Simulation summary

Ba4Al4Si3As in P-6m2, no. 187
functional: r2SCAN+rVV10
bulk modulus: 53 GPa

NaNiO2 in Pmmn, no. 59
functional: r2SCAN+U
largest atomic moment: 0.96 μB
magnetisation: 0.00 T
lead of parallel spins over the best other order: -58 meV per magnetic atom
observed: NaNiO2 (monoclinic Jahn-Teller distorted layered structure, C2/m): ordered moment = 1 μB (powder, for Ni, neutron diffraction)

Ta2CAs in P63/mmc, no. 194
functional: Ziman's formula (on r2SCAN's electron-phonon coupling, with PBEsol's spin-orbit correction)
rise of the phonon-limited resistivity with temperature at 300 K in r2SCAN, with any correction for spin-orbit coupling: 0.392 % per K

Tl2MgNiAl14F48 in R3m, no. 160
functional: r²SCAN
density: 3.20 g/cm³
energy above competing phases: 14 meV/atom
cohesive energy: 5.24 eV/atom

Cd2GeSiAs4 in I-4
functional: HSE06+D3
volume: 24 Å³/atom

MgIrIn in P42/mmc
functional: r²SCAN
shear modulus: 58 GPa
Young's modulus: 148 GPa

rock-salt MgSe
functional: HSE06
magnetic moment: 0.0 μB/atom

Bi2OSe2 in P4/nmm, temperature: 600, bands: hse06, carriers: electrons, doping: 19
functional: r2SCAN's bands fitted to HSE06's (with spin-orbit coupling)
band gap of the bands used, in HSE06 with spin-orbit coupling: 0.48 eV

CaVO(AsO4) in P21
functional: r²SCAN
remark: the magnetic order is undecided
largest atomic moment: 1.50 μB
magnetisation: 0.24 T
lead of parallel spins over the best other order: 0.0 meV per magnetic atom

PbS in Pnma, no. 62
functional: HSE06+D3
highest vibration at Γ, without the longitudinal shift, in HSE06: 276 cm⁻¹
share of the strongest infrared line in the strength of all, in HSE06: 42 %
strength of the strongest infrared line in HSE06: 689 km/mol per formula unit
strength per volume of all the infrared lines in HSE06: 33.11 km/mol per Å³
observed: PbS (Fm-3m): highest zone-centre phonon = 65.04 cm⁻¹ (300 K, zone-centre TO phonon)

ZrN in P-3m1, no. 164
functional: r2SCAN+rVV10
volume: 12 Å³/atom
observed: ZrN (Fm-3m): volume = 11.99 Å³/atom (diffraction)

Ca2Zn3Al5 in Ibam, no. 72
functional: r²SCAN
magnetic moment: 0.0 μB/atom